First-principles data

[PET-MAD-S 1.6+D3(BJ) (machine-learned potential)] monoclinic In₄SeS₃ (Cm) (remark: without LO-TO splitting): highest-frequency Γ mode without LO–TO splitting = 313 1/cm
[LDA (VWN)] monoclinic ZrTiSe₄ (P2/m): mean density of states in a window of roughly ±0.2 eV centred on E_F = 0.221 states/eV per atom
[PET-OMAD-S (machine-learned potential)] trigonal GaAl₃AsSb₃ (P3m1), -1% biaxial strain in the (10-10) plane: cell volume per atom = 27.2 Å3/atom
[HSE06] monoclinic Cd₅Be₃S₇Te (Cm), -2% uniaxial strain along [010]: distance from beryllium to the furthest atom in its first coordination sphere = 2.391 Å, mean ε_trans = 0.558 %
[r2SCAN] wolframite-type ScTaO₄, +2.4% uniaxial strain along [010], other dimensions held: strain energy per atom = 4.894 meV per atom, axial stress under uniaxial loading (tensile positive) = 6.022 GPa
[r2SCAN] Cu2C3S3 (P-1), at 9 GPa: ρ_calc = 4.353 g/cm^3, mean NN distance = 1.732 Å, shortest S–X distance (X in the first shell) = 1.724 Å, distance from sulfur to the furthest atom in its first coordination sphere = 1.734 Å, ΔV/V_0 = -15.95 %
[rev-vdW-DF2] orthorhombic CaSn₂ZnO₄ (Imm2): cell volume per atom = 16.9 Å3/atom
[r2SCAN] Sr3Cu2Fe2O5S2 (I4/mmm), -2% biaxial strain in the (001) plane: cell volume per atom = 14.2 Å3/atom
[PBEsol] CrB-type MnB: cell parameter a = 2.913 Å, unit-cell edge length b = 7.531 Å, cell parameter along the c axis = 2.936 Å, ρ_calc = 6.781 g/cm^3, mean NN distance = 1.970 Å, shortest Mn–X distance (X in the first shell) = 2.140 Å [measured: a = 3.01, b = 7.639, c = 2.942 Å (single crystal, single-crystal X-ray diffraction, on the paper's own axes); MnB (Pnma): density 6.2 g/cm³ (288 K)]
[LDA] NbWMn2 (P4/mmm), P4/mmm order with 67% unlike pairs (remark: doubtful: it includes the strain energy of another functional's geometry): ΔE relative to the Fm-3m configuration = 2.631 meV per atom
[PBEsol] tetragonal BaSe₂O (P-42₁m): formation energy = -1.06 eV atom⁻¹
[PET-MAD-S 1.6+D3(BJ) (machine-learned potential)] trigonal FrKNaSb (P-3m1): cell volume per atom = 42.3 Å3/atom
[r2SCAN] monoclinic MnAu₈Cu₂ (C2/m): formation energy = -0.10 eV atom⁻¹
[PBEsol] tetragonal Hf₈FeCoZn₂ (I4/mmm): cell parameter a = 4.460 Å, cell parameter along the c axis = 21.73 Å, ρ_calc = 12.86 g/cm^3, mean NN distance = 2.794 Å
[HSE06] monoclinic C₁₄H₂₄CoN₂O₁₅As₄ (C2/c), on the lattice of C14H24CoN2O15P4 (remark: doubtful: the run may have ended in a false, metastable or unconverged electronic or spin state): calculated electronic band gap = 3.38 eV
[HISS] tetragonal Sr₂Pd₃CuBi₄ (P-4m2), -0.8% uniaxial strain along [100]: mean density of states in a window of roughly ±0.2 eV centred on E_F = 0.379 states/eV per atom, strain energy per atom = 0.134 meV per atom, axial stress under uniaxial loading (tensile positive) = -0.237 GPa
[AM05] orthorhombic W₄IrRh₃ (Fmm2) (remark: doubtful: it includes the strain energy of another functional's geometry): formation energy = -0.21 eV atom⁻¹
[r²SCAN+D3(BJ)] NbS₃-I, +4.5% shear strain between [100] and [010]: calculated lowest direct band-gap energy E_dir = 0.806 eV [measured: unstrained NbS3 (type II, P21/m): band gap 0.38 eV (Peierls (CDW) gap 2Δ, below the Peierls transition, resistivity)]
[PET-OMat-S (machine-learned potential)] tetragonal TaAg₂Al₅ (I4/mmm): elastic stiffness coefficient c44 = 37.03 GPa, VRH Poisson's ratio = 0.313, polycrystalline longitudinal sound velocity = 4.795 km s⁻¹, aggregate shear-wave velocity V_S = 2.503 km s⁻¹, θ_D from the mean sound velocity = 327.1 K
[B3LYP] tetragonal Na₂ZnGeTe₄ (I-4): calculated lowest direct band-gap energy E_dir = 2.355 eV
[PBEsol] tetragonal Pt₃CuNiAl₃ (I4mm): cell volume per atom = 13.8 Å3/atom
[rVV10] tetragonal XeF₂ (I4/mmm): calculated lowest direct band-gap energy E_dir = 2.369 eV
[rev-vdW-DF2] trigonal NbVI₆ (P-31m), +1.5% uniaxial strain along [11-20], other dimensions held: mean density of states in a window of roughly ±0.2 eV centred on E_F = 0.913 states/eV per atom, spin polarization ratio near the Fermi energy = 5.95 %, maximum atom-resolved spin moment = 2.169 μB, strain energy per atom = 0.524 meV per atom, axial stress under uniaxial loading (tensile positive) = 0.343 GPa
[r²SCANh] trigonal Hf₂ZrSn₂Se₁₀ (P-3m1): calculated lowest direct band-gap energy E_dir = 1.879 eV
[PBEsol+DMFT] CrAu3 (Pm-3m), +1% biaxial strain in the (001) plane: calculated electronic band gap = 0.00 eV
[EAM (force field)] orthorhombic Pt₂NiAl₃ (Ibam): cell volume per atom = 16.3 Å3/atom
[PBEsol] tetragonal MnIr₇ (I4/mmm): formation energy = -0.08 eV atom⁻¹
[SevenNet-0 (machine-learned potential)] rhombohedral MgHg₄S₂Se₃ (R3m), -1.5% biaxial strain in the (0001) plane: cell volume per atom = 28.0 Å3/atom
[HSE06] monoclinic HfRh₂Al₅ (Cm): formation energy = -0.62 eV atom⁻¹
[r2SCAN] tetragonal Sc₂HfAs₃ (I4/mmm): cell volume per atom = 20.1 Å3/atom
[r²SCAN+rVV10] trigonal Zr₂HfS₂Se₄ (P3m1), -1.5% biaxial strain in the (0001) plane: photon energy at which the absorption coefficient reaches 10 μm⁻¹ = 1.556 eV, reflectance (589 nm) = 43.38 %, real refractive index (589 nm) = 3.710, extinction coefficient at 589 nm = 2.007, real refractive index (193 nm) = 1.970, extinction coefficient at 193 nm = 2.157
[HISS] MoPt2-type VPt₂: mean density of states in a window of roughly ±0.2 eV centred on E_F = 0.487 states/eV per atom, Fermi-surface average of v_F = 6.677 10⁵ m/s